DFT results

| formula | symmetry | case | functional | remark | result | experiment |
|---|---|---|---|---|---|---|
| tetragonal IrCa2H5 | I4mm, #107 | - | MACE-MPA-0 (machine-learned potential) | - | elastic constant C44 38.34 GPa; Poisson's ratio νH in the Hill approximation 0.223; longitudinal sound velocity vl (polycrystalline) 4.661 km s⁻¹; vt (polycrystal) 2.783 km s⁻¹; Debye temperature (elastic) 403.1 K | - |
| monoclinic CuRuNbW | P2/m, #10 | - | DFT-PBEsol | without LO-TO splitting | highest optical phonon frequency at Γ 249 cm-1 | - |
| Sr4Br3Cl5 | Pm | - | DSH | - | computed bandgap energy 8.04 eV | - |
| trigonal ScLiTe2 | P-3m1, #164 | - | DD-RSH-CAM | - | computed bandgap energy 1.39 eV | - |
| Mo2GaC MAX phase | P63/mmc | - | DFT (r2SCAN) | - | E_form -0.15 eV/atom | - |
| L12 Pt3V | - | +2% strain applied along the [111] axis | DFT-PBEsol | - | computed bandgap energy 0.00 eV | - |
| Sr3Ca5As4 | C2 | +2.25% shear strain between [010] and [001] | DFT (r2SCAN) | - | average nearest-neighbor distance ⟨dNN⟩ 3.033 angstrom; shortest As–neighbor distance in the first coordination shell 2.935 angstrom; distance from As to its farthest first-shell neighbor 3.644 angstrom | - |
| tetragonal InLaMgSr | P4mm, #99 | - | DFT-PBEsol | - | bulk modulus K 33 GPa | - |
| rhombohedral Bi2Ca3Ba3SbH3 | R32, #155 | P = 8 GPa | DFT (r2SCAN) | - | average volume per atom 24.5 A^3/atom | - |
| orthorhombic Mg2Sr2SiGe | Pmc21, #26 | - | DFT (r2SCAN) | - | average volume per atom 25.6 A^3/atom | - |
| tetragonal PdLaP | I41md, #109 | - | hybrid DFT (HSE06) | - | electronic density of states near the Fermi level (within about 0.2 eV) 0.228 states/eV per atom; shear modulus (VRH average) 44.79 GPa; E_VRH 118.4 GPa; elastic constant C11 184.2 GPa; elastic constant C12 66.64 GPa; elastic constant C13 73.21 GPa | - |
| monoclinic Zn | C2/m, #12 | - | DFT (r2SCAN) | - | bulk resistivity at room temperature 8.5 micro-ohm cm | Zn (hexagonal, P63/mmc): resistivity 6 μΩ cm (298 K) |
| monoclinic Ru2Ti2C3 | C2/m, #12 | - | PBEsol+DMFT | - | largest paramagnetic-state d-shell local moment at long times 0.119 μB; max. d-shell μ_inst 1.549 μB; mass enhancement m*/m 1.122 | - |
| SrNi2Al3 | P6/mmm | - | SevenNet-l3i5 (machine-learned potential) | - | E_form -0.44 eV/atom | - |
| tetragonal NiAu2ScB | P4/mmm, #123 | - | hybrid DFT (HSE06) | - | electronic density of states near the Fermi level (within about 0.2 eV) 0.378 states/eV per atom | - |
| Sr2CuO3 | Immm | +2% uniaxial strain along [001] | PET-MAD-S 1.6 (machine-learned potential) | without LO-TO splitting | highest optical phonon frequency at Γ 539 cm-1 | - |
| tetragonal InRu3Ti2 | P4/mmm, #123 | - | r2SCAN+rVV10 | - | average volume per atom 14.9 A^3/atom | - |
| rhombohedral TaTiC2 | R3m, #160 | - | hybrid DFT (HSE06) | - | computed bandgap energy 0.00 eV | - |
| trigonal AlB5N6 | P3m1, #156 | (0001)-plane biaxial strain: +1.5% | DFT (r2SCAN) | - | total energy per atom referenced to zero strain 7.422 meV atom⁻¹; mean in-plane stress (negative in compression) 12.27 GPa | - |
| C54 TiSi2 | - | (001) in-plane biaxial strain of -3.6%, no out-of-plane cell relaxation | MACE-MPA-0 (machine-learned potential) | - | lowest ω_opt(Γ) (< 0 if imaginary) 197.4 cm-1 | - |
| monoclinic Ga2Li2Se3Te | C2, #5 | - | PET-MAD-S 1.6 (machine-learned potential) | - | shear modulus (VRH average) 17.60 GPa; E_VRH 45.19 GPa; Poisson's ratio νH in the Hill approximation 0.284; longitudinal sound velocity vl (polycrystalline) 3.679 km s⁻¹; vt (polycrystal) 2.020 km s⁻¹; Debye temperature (elastic) 229.5 K | - |
| trigonal Sn2Ir2Zn | P-3m1, #164 | cell parameters taken from MgIr2Sn2 | DFT (r2SCAN) | - | electronic density of states near the Fermi level (within about 0.2 eV) 0.412 states/eV per atom | - |
| HfSe | I41md | on the lattice of HfS | vdW-DF3-opt1 | - | lowest ω_opt(Γ) (< 0 if imaginary) 126.8 cm-1 | - |
| trigonal Al3InN2As2 | P3m1, #156 | - | DFT (LDA) | - | average volume per atom 17.1 A^3/atom | - |
| tetragonal SnCd2SiAs4 | I-4, #82 | - | r2SCAN+D3(BJ)-ATM | - | computed bandgap energy 0.60 eV | - |
| orthorhombic Y2Si3Al3 | Pmmm, #47 | - | DFT (r2SCAN) | - | E_form -0.31 eV/atom | - |
| InNiVBr6 | P312 | - | hybrid DFT (HSE06) | not the ground state | lowest ω_opt(Γ) (< 0 if imaginary) 45.34 cm-1 | - |
| NbNi6Ge | P-6m2 | - | SevenNet-l3i5 (machine-learned potential) | - | bulk modulus K 203 GPa | - |
| cubic In4CdMgO8 | F-43m, #216 | - | DFT-PBEsol | - | shear modulus (VRH average) 51.08 GPa; E_VRH 136.7 GPa; highest Γ-point phonon frequency of the simulation cell 605.8 cm-1; alloy formation enthalpy from the Fd-3m parent compounds CdIn2O4 and MgIn2O4 7.766 meV atom⁻¹; Poisson's ratio νH in the Hill approximation 0.338; longitudinal sound velocity vl (polycrystalline) 5.696 km s⁻¹ | - |
| rhombohedral WB2 | R-3m, #166 | - | DFT (r2SCAN) | - | lattice parameter along the a axis 2.931 angstrom; c-axis length 11.56 angstrom; calculated density 11.90 g/cm^3; average nearest-neighbor distance ⟨dNN⟩ 1.957 angstrom | WB2 (hexagonal): density 12.75 g/cm³ |
| 2H-WSe2 | - | - | r2SCAN+D3(BJ) | - | Tr(κL)/3 at room temperature 40.27 W/m-K; κ_lat ⊥ c at room temperature 58.88 W/m-K; isotropic average of the lattice thermal conductivity tensor at room temperature in the absence of isotopic disorder 43.38 W/m-K | thermal conductivity 2 W/(m K) (along c, bulk), thermal conductivity 40 W/(m K) (in the basal plane, 295 K, time-domain thermoreflectance) |
| tetragonal Sc2SbSe | P4/mmm, #123 | - | DFT-PBEsol | without LO-TO splitting | highest optical phonon frequency at Γ 267 cm-1 | - |